With rev-vdW-DF2, we obtain for Nb (space group Fm-3m) (remark: doubtful: the cell is unstable against strain in DFT) an elastic constant C11 of -29.94 GPa, an elastic constant C12 of 266.7 GPa and an elastic constant C44 of -72.61 GPa.
Calculations on WSeS (space group No. 187) (-1.5% uniaxial deformation along [11-20]) with SevenNet-0+D3(BJ) (machine-learned potential) yield an energy relative to the unstrained cell of 1.462 meV/atom and a uniaxial stress, positive in tension of -1.662 GPa.
With LDA, we obtain for CdCl2-type MgCl2 a shear modulus (Hill average) of 15.45 GPa, a Young's modulus (Hill average) of 39.37 GPa, an elastic constant C11 of 75.80 GPa, an elastic constant C12 of 20.59 GPa and an elastic constant C13 of 13.85 GPa.
Calculations on PtNiGe2 (space group No. 26) (+1.2% biaxial strain parallel to (001)) with GGA-PBE yield a lattice constant a of 3.641 Å, a lattice constant b of 6.133 Å, a lattice constant c of 5.545 Å, a density of 10.70 g/cm³, a mean distance to the nearest neighbour of 2.431 Å and a shortest distance from Ge to its first shell of neighbours of 2.414 Å.
Calculations on CuPt-ordered GaAlAs2 with GGA-PBE yield a density of 4.330 g/cm³, a mean distance to the nearest neighbour of 2.483 Å, a lattice constant a of 4.060 Å, a lattice constant c of 19.87 Å and a mean distance from the As site to its 4 nearest neighbours of 2.485 Å.
With WC, we obtain for Ti3AlGe (space group No. 221) a volume of 19.8 Å³/atom.
With WC, we obtain for LuNi2Si2 (space group I4/mmm) (on the lattice of ScNi2Si2) a density of states within about 0.2 eV of the Fermi level of 0.645 states/eV per atom.
Calculations on Na2CO3 (space group C2/m) with vdW-DF-cx yield a volume of 11.7 Å³/atom. Experimentally, it has a volume of 11.56 Å³/atom (295 K, diffraction).
Calculations on CdZnW2O8 (space group No. 3) with GGA-PBE (remark: doubtful) yield a hole mass (harmonic mean over directions) of 1.211 m_e.
Calculations on WMoS4 (space group P-6m2) (-1.2% biaxial strain in the (0001) plane) with PBE+D3(BJ) yield a hole mass (harmonic mean over directions) of 0.729 m_e, an energy relative to the unstrained cell of 4.932 meV/atom and a mean in-plane stress, positive in tension of -3.681 GPa.
With SevenNet-0 (machine-learned potential), we obtain for Pb2BiTaO6 (space group No. 38) (+1.6% biaxial strain parallel to (001)) a volume of 17.8 Å³/atom.
Calculations on ZrTiNb2N4 (space group No. 160) (-2% biaxial strain parallel to (0001)) with GGA-PBEsol yield a volume of 10.3 Å³/atom.
With PBE+D3, we obtain for monoclinic InSe (remark: doubtful: it relaxed to a cell whose proportions differ from the given one's by over 8%) a shear modulus (Hill average) of 17.04 GPa, a Young's modulus (Hill average) of 42.71 GPa and a Poisson's ratio (Hill average) of 0.253.
Calculations on Co2NiSn6 (space group No. 164) with PET-OMat-S (machine-learned potential) yield a volume of 20.0 Å³/atom.
With HSE03, we obtain for HfZrO4 (space group P4/mmm) a computed band gap of 4.67 eV.
Calculations on AlBAs2 (space group No. 115) with GW (G0W0 from PBE) yield a computed band gap of 1.32 eV.